Simulation summary

tetragonal NbCrCo2 (I4/mmm) by r2SCAN => net magnetic moment μ 1.27 μB per atom
orthorhombic Cr5C2Se (Cmmm) by r2SCAN => mass per unit volume 5.78 g/cm³, energy relative to competing phases 152 meV atom⁻¹, energy of cohesion 4.43 eV per atom, density of states at the Fermi energy 0.26 per eV per atom
tetragonal ZnSn2Sb2(112) surface (I41/amd) by r²SCAN+rVV10 => work function 4.83 eV
triclinic MgFeCu2 (P-1) by r2SCAN => enthalpy of formation -0.04 eV per atom
C54 TiGe2 (Fddd) by r2SCAN => average volume per atom 15.8 Å^3/atom [observed: volume 15.97 Å³/atom (diffraction)]
Nb3Mn3Si2B (P-62m), double counting: fixed, bands: pbesol, kelvin: 600 by PBEsol+DMFT at 600 K with a fixed double counting, paramagnetic => gap in the paramagnetic DMFT spectral function 0.0 eV, m*/m_band (DMFT) 1.90, electronic specific heat coefficient γ per formula unit from dynamical mean-field theory 26.4 mJ/(mol K²), maximum persistent local magnetic moment along one axis in the paramagnetic state (DMFT) 0.80 μ_B, largest equal-time local moment ⟨m_z²⟩^(1/2) from dynamical mean-field theory (DMFT) 2.20 μ_B
monoclinic K2Ba2GaGe2 (Pm) by r2SCAN => mass per unit volume 3.15 g/cm³, energy relative to competing phases 15 meV atom⁻¹, energy of cohesion 2.81 eV per atom, density of states at the Fermi energy 0.44 per eV per atom
cubic Lu5Cu3O12(111) surface (I213) by r²SCAN+U (remark: may be polar) => specific surface energy 0.80 J/m2
monoclinic Bi2RuO7 (C2/c) by r²SCAN+rVV10 => mass per unit volume 6.54 g/cm³, energy relative to competing phases 177 meV atom⁻¹, energy of cohesion 4.11 eV per atom
AlAsO4 (I-4) by diffusion Monte Carlo on cohesion (with LDA's fixed nodes) => atomisation energy per atom calculated with diffusion QMC 5.19 eV per atom
orthorhombic CoGa2O5 (Pnnm) by r²SCAN+U (remark: the magnetic order is undecided) => net magnetic moment μ 0.12 μB per atom
tetragonal Y3AlN4 (I4/mmm) by r2SCAN => average volume per atom 13.3 Å^3/atom
monoclinic Fe2MoO4 (C2/m) by r²SCAN+U => resultant moment per magnetic site with spin orientations relaxed 0.12 μ_B
FeCoSi2 (P21) by r2SCAN => maximum local magnetic moment 0.74 μ_B, magnetization 0.28 T, magnitude of the spin polarisation P at the Fermi energy 43 %, FM stabilisation energy against the most favourable competing order 24 meV per magnetic atom
monoclinic Hf2VN4 (C2/m) by r²SCAN+rVV10 => maximum local magnetic moment 0.49 μ_B, magnetization 0.00 T, FM stabilisation energy against the most favourable competing order -16 meV per magnetic atom
orthorhombic Pd2VSe4 (Pbam) by r2SCAN => B_0 61 GPa